{"compound": "KPt₂ScS₆", "space_group": "C2/m, no. 12", "method": "r2SCAN", "modulus of rigidity [GPa]": 14, "Young's modulus [GPa]": 37}
{"compound": "Cu₃In₃SiSe₈", "space_group": "P4̄, no. 81", "method": "r²SCAN+rVV10", "total magnetic moment per atom [μB/atom]": 0.00}
{"compound": "KAuO₂", "space_group": "Pmmm, no. 47", "measured": "volume = 15.75 Å³/atom (diffraction)", "method": "PBE", "atomic volume [Å³/atom]": 17.0}
{"compound": "YTh₂Ni₃Al₃", "space_group": "Amm2, no. 38", "system": "NM calculation", "method": "r2SCAN", "atomic volume [Å³/atom]": 18.9}
{"compound": "Pu2C3-type Gd₂C₃", "method": "r2SCAN", "calculated band gap [eV]": 0.00}
{"compound": "Mn2CoGe", "space_group": "Imm2", "method": "r2SCAN", "volumetric mass density [g/cc]": 7.65, "E_coh per atom [eV per atom]": 3.90, "total density of states (TDOS) at E_F [per eV per atom]": 0.56}
{"compound": "LiLaO₂", "space_group": "P3m1, no. 156", "method": "HSE06", "calculated smallest direct gap [eV]": 5.73}
{"compound": "Mn3S14", "space_group": "P-1", "method": "PBE", "atomic volume [Å³/atom]": 28.5}
{"compound": "Mn₅Fe₂S₈", "space_group": "Pm, no. 6", "method": "r²SCAN+rVV10", "calculated smallest direct gap [eV]": 0.91}
{"compound": "Rb₂O₃(ClO₄)", "space_group": "Amm2, no. 38", "method": "HSE06", "E_f [eV per atom]": -0.59}
{"compound": "Li₃Si", "space_group": "P6₃/mmc, no. 194", "method": "r2SCAN", "atomic volume [Å³/atom]": 16.8}
{"compound": "Cs₂IrO₃", "space_group": "Immm, no. 71", "method": "r²SCAN+rVV10", "remark": "the magnetic order is undecided", "total magnetic moment per atom [μB/atom]": 0.27}
{"compound": "PbFeF7", "space_group": "P21", "system": "transition: Néel", "method": "PBE force theorem, mean field", "mean-field T_N from force-theorem exchange parameters [K]": 168}
{"compound": "FeSnO₂F₂", "space_group": "I4₁md, no. 109", "method": "r²SCAN+U", "volumetric mass density [g/cc]": 5.53}
{"compound": "Sc₂Nb₂C₃S", "space_group": "P6₃/mmc, no. 194", "method": "r2SCAN", "atomic volume [Å³/atom]": 12.9}
{"compound": "GaCrSe2", "space_group": "R-3m", "method": "r2SCAN", "calculated band gap [eV]": 0.00}
{"compound": "LiMn₂AgSb₂", "space_group": "P4₂22, no. 93", "method": "r2SCAN", "volumetric mass density [g/cc]": 5.72, "E_coh per atom [eV per atom]": 2.93}
{"compound": "Tl₃Cu₃Nb₂S₈", "space_group": "C2, no. 5", "method": "r²SCAN+rVV10", "total magnetic moment per atom [μB/atom]": 0.00}
{"compound": "La2AuIn", "space_group": "Fm-3m", "method": "PBE", "volumetric mass density [g/cc]": 8.31, "E_compound − E_competing phases [meV/atom]": 87, "E_coh per atom [eV per atom]": 4.04, "total density of states (TDOS) at E_F [per eV per atom]": 1.26}
{"compound": "LiLaP2", "space_group": "P21/m", "method": "r2SCAN", "volumetric mass density [g/cc]": 4.25, "E_compound − E_competing phases [meV/atom]": 37, "E_coh per atom [eV per atom]": 4.25, "total density of states (TDOS) at E_F [per eV per atom]": 0.08}
{"compound": "AgHgBr₃", "space_group": "Cm, no. 8", "method": "r²SCAN+rVV10", "bulk modulus [GPa]": 26}
{"compound": "LaAuSeS", "space_group": "Pbcm, no. 57", "method": "r2SCAN", "ε_∞ (r2SCAN)": 9.79}
{"compound": "Cs₅NaSe₃", "space_group": "Amm2, no. 38", "method": "r²SCAN+rVV10", "atomic volume [Å³/atom]": 38.9}
{"compound": "Cs2LiNiF6", "space_group": "C2/m", "method": "r²SCAN+U", "volumetric mass density [g/cc]": 4.45, "E_compound − E_competing phases [meV/atom]": 12}